Computed values

compound  space group  system  measured  theory  remark  computed Eg [eV]
3C-SiC  -  -1.5% uniaxial deformation along [001]  unstrained SiC (F-43m): band gap 2.3 eV  HSE06@PBE  -  2.06
tetragonal YGdSi4  I-4m2, #119  -  -  r²SCAN  -  0.00
tetragonal ordered Cd0.5Hg0.5Te  P-4m2, #115  external pressure of 3 GPa  -  PBEsol  doubtful: the gap is so narrow that the bands may be crossed or inverted  0.03
orthorhombic ordered InP0.25As0.5Sb0.25  Pmm2, #25  -  -  r²SCAN  doubtful: so small a gap may close between the k-points  0.02
orthorhombic Al2Zn3Ge3N8  Cmm2, #35  -  -  LDA  -  0.00
monoclinic ordered In0.5Ga0.125Al0.375N  Cm, #8  -  -  HSE06@PBE  -  1.73
face-centered cubic W  -  -  W (Im-3m): band gap 0 eV (a metal, no gap)  r²SCAN+rVV10  -  0.00
trigonal ordered BiTe0.5Se0.5  P3m1, #156  -  -  r²SCAN+D4  -  0.17